[GGA-PBE] Ru₁₁Pt in Pmm2, Fe(Ru) defect (site 1 of 7), 4.55% Fe: lattice constant a = 2.722 Å, lattice constant b = 12.93 Å, lattice constant c = 4.718 Å, mean distance from the doped site to its 12 nearest neighbours = 2.688 Å, change in volume per atom = -0.583 %
[GGA-PBEsol] Hg2MgS2Se in I-4m2: lattice constant a = 4.197 Å, lattice constant c = 17.42 Å, density = 6.154 g/cm³, mean distance to the nearest neighbour = 2.523 Å, shortest distance between two atoms = 2.459 Å
[GGA-PBE] löllingite (iron diarsenide), P(As) defect, 12.5% P: lattice constant a = 5.272 Å, lattice constant b = 5.960 Å, lattice constant c = 2.873 Å, mean distance from the doped site to its 4 nearest neighbours = 2.337 Å, change in volume per atom = -2.113 %
[GGA-PBE] iron diantimonide (FeSb₂) in Pnnm: lattice constant a = 5.752 Å, lattice constant b = 6.508 Å, lattice constant c = 3.313 Å, density = 8.017 g/cm³, mean distance to the nearest neighbour = 2.576 Å, shortest distance between two atoms = 2.576 Å; vs experimental value: a = 5.833, b = 6.538, c = 3.197 Å (diffraction, on the paper's own axes), density = 8.154 g/cm³ (loellingite, 298 K)
[GGA-PBE] zirconium disilicide (ZrSi₂) in Fddd: lattice constant a = 5.109 Å, lattice constant b = 8.678 Å, lattice constant c = 9.006 Å
[GGA-PBEsol] L10 CoNi in P4/mmm, Fe(Ni) defect, 12.5% Fe: lattice constant a = 2.431 Å, lattice constant c = 3.530 Å, mean distance from the doped site to its 12 nearest neighbours = 2.458 Å, change in volume per atom = 0.611 %
[GGA-PBEsol] In₂Ga₂AlP₅ in Cm, Hf(In) defect (site 1 of 2), 1 in 6: lattice constant a = 6.886 Å, lattice constant b = 3.968 Å, lattice constant c = 16.45 Å, mean distance from the doped site to its 4 nearest neighbours = 2.473 Å, change in volume per atom = 0.142 %
[GGA-PBEsol] titania (TiO₂) in Pnma: lattice constant a = 5.904 Å, lattice constant b = 3.719 Å, lattice constant c = 9.021 Å
[GGA-PBE] monoclinic cobalt monogermanide in C2/m: lattice constant a = 11.74 Å, lattice constant b = 3.761 Å, lattice constant c = 4.932 Å, density = 8.138 g/cm³, mean distance to the nearest neighbour = 2.400 Å, β of the conventional cell = 99.42 °; vs experimental value: a = 11.65, b = 3.807, c = 4.945 Å (on the paper's own axes), density = 8.24 g/cm³ (Ni3Sn4 type, pycnometric)
[GGA-PBEsol] ZrSnS₂Te₂, atomically thin sheet: lattice constant a = 3.754 Å, lattice constant b = 6.799 Å, mean distance to the nearest neighbour = 2.650 Å, height between the outermost atoms = 3.295 Å, mean distance from Te to its 3 nearest neighbours = 2.944 Å
[GGA-PBEsol] In₂GaAlAs₄ in R3m, Si(Ga) defect, 1 in 4: lattice constant a = 4.169 Å, lattice constant c = 40.74 Å, mean distance from the doped site to its 4 nearest neighbours = 2.450 Å, change in volume per atom = 0.214 %
[GGA-PBEsol] Ge₃Si₂C in Cm: lattice constant a = 12.21 Å, lattice constant b = 3.619 Å, lattice constant c = 5.226 Å
[PBE+D3(BJ)] In₄TeSeS₂ in P3m1, under -1.5% of biaxial strain in the (0001) plane (on the ordered crystal's own axes): lattice constant a = 3.976 Å, lattice constant c = 16.72 Å
[r2SCAN meta-GGA] TiWAl6 in C2/m: lattice constant a = 9.205 Å, lattice constant b = 3.777 Å, lattice constant c = 7.628 Å
[GGA-PBEsol] 6H-zinc(II) sulfide: lattice constant a = 3.785 Å, lattice constant c = 18.57 Å; vs experimental value: a = 3.82, c = 18.72 Å (6H)
[GGA-PBE] PrYAl₄ in F-43m: lattice constant a = 7.947 Å